| Compound | Space group | System | Theory | Remark | Computed band gap [eV] | lab value |
|---|---|---|---|---|---|---|
| PbAg2GeO4 | #23 | P = 12 GPa | vdW-DF-C09 | - | 0.7 | - |
| TiV2NiSi2 (titanium vanadium nickel silicide) | #166 | - | optB88-vdW | - | 0.0 | - |
| intermetallic FePd2Ga | #123 | - | r²SCAN | - | 0.0 | - |
| Cu3AsS4 | I-42m | at 3 GPa | v2-sregTM | doubtful: the gap is so narrow that the bands may be crossed or inverted | 0.1 | Cu3AsS4 (I-42m) at ambient pressure: band gap = 1.2 eV |
| intermetallic W2CoAg4Cu | #123 | same cell size and shape as W2CoPt4Cu | TM | - | 0.0 | - |
| In7GaSb5As3 | #156 | P = 2 GPa | GAM | - | 0.0 | - |
| Ta5Nb3N8 | Amm2 | - | HSE | - | 0.0 | - |
| La2Ag2Cu | C2/m | - | r²SCAN+SOC | - | 0.0 | - |
| Na2AlBSe4 | #82 | - | vdW-DF2 | - | 2.5 | - |
| Ba4SnGeBi4 | Cm | - | r²SCAN+D3(BJ) | - | 0.0 | - |
| Zr2TiS4Se2 | P3m1 | +3% uniaxial strain along [11-20] | N12-SX | - | 0.7 | - |
| intermetallic LiNi2 | #74 | - | HSE12s | - | 0.0 | - |
| C16H11N3 | #2 | P = 3 GPa | non-SCC DFTB+LJ (tight binding) | - | 2.3 | - |
| Ba2MgF6 (barium magnesium fluoride) | #139 | - | GGA-PBEsol | - | 6.9 | - |
| MgCdSe2 (magnesium cadmium selenide) | #38 | (100) in-plane biaxial strain of +1% | SCAN | - | 1.8 | - |
| AgAlO2 | P63/mmc | +3.6% shear strain between [11-20] and [1-100] | r²SCAN | - | 1.9 | unstrained AgAlO2 (β, cristobalite type): band gap = 2.95 eV |
| ScSeTe | #2 | - | DD-RSH-CAM | - | 0.8 | - |
| InAlPSb | #115 | same cell size and shape as InGaPSb | HSE | - | 1.0 | - |
| C16H8Br2P2O2 | P21/c | - | HSE06+D3 | doubtful: the cells may differ in a second way, such as a distortion that only some of them made, so their differences needn't come from the stated change | 1.5 | - |
| Cs2MoBr5I | I4mm | - | HSE | - | 1.1 | - |
| intermetallic NbV2W9 | #71 | +1.8% shear deformation between [010] and [001] | HSE | - | 0.0 | - |
| AgAuCl4 (silver gold chloride) | #12 | - | HSE06+D3(BJ) | - | 1.7 | - |
| Ag2Cu3CoSn2 | Pm | at 8 GPa | MS1 | - | 0.0 | - |
| F | Fmmm | - | PBE0 | - | 6.6 | - |
| Mo2V2C3 | R3m | at 4 GPa | GGA-PBEsol | - | 0.0 | - |
| Ti2PSb | #194 | uniaxially strained by +2% along [11-20], zero transverse strain | HSE | - | 0.0 | - |
| SrCa3Po4 | #221 | (110) in-plane biaxial strain of +0.5% | HSE | - | 2.2 | - |
| BaSr3Ce2O6 (barium strontium cerium oxide) | #5 | - | HSE | - | 0.0 | - |
| wurtzite ZnSe | - | -1.5% [1-100] uniaxial strain | HISS | - | 2.9 | unstrained ZnSe (wurtzite, P63mc): band gap = 2.8 eV |
| CdZn5O6 (cadmium zinc oxide) | #156 | same cell size and shape as CuZn5O6 | HSE | - | 1.7 | - |
| LaTlS2 (lanthanum thallium sulfide) | #166 | same cell size and shape as LaTlSe2 | HSE06@PBE | - | 3.0 | - |
| Mg3CdBeSeTe4 | #8 | - | GW (G₀W₀@r²SCAN) | - | 2.7 | - |